Computed values

| compound | space group | method | K$_0$ [GPa] | lab value |
|---|---|---|---|---|
| orthorhombic LiTiO(PO$_4$) | - | DFT (r2SCAN) | 111 | - |
| lanthanum aluminum iodide (La$_3$Al$_2$I$_4$) | P2$_1$/m | DFT (r2SCAN) | 15 | - |
| Bi2 Cl1 O4 Y1 | P4/mmm | r2SCAN+rVV10 | 83 | - |
| Gd2S3-type Y2O3 | Pnma | DFT (r2SCAN) | 156 | Y2O3 (C-type cubic bixbyite, Ia-3): bulk modulus = 147 GPa (powder, high-pressure XRD) |
| TiMn20Si7 | R-3 | DFT (r2SCAN) | 198 | - |
| K4 O5 Te1 | I4 | DFT (r2SCAN) | 29 | - |
| B2 Hf2 N1 | R-3m | DFT (r2SCAN) | 265 | - |
| zirconium beryllium boride (Zr$_4$BeB$_7$) | P6/mmm | DFT (r2SCAN) | 225 | - |